monoclinic sodium nickel dioxide by vdW-DF3-opt2 → unit-cell edge length a 5.399 Å, lattice parameter b 2.843 Å, cell parameter along the c axis 5.536 Å, unit cell parameter beta 111.11 ° [observed: a = 5.321, b = 2.844, c = 5.582 Å (powder diffraction, on the paper's own axes)]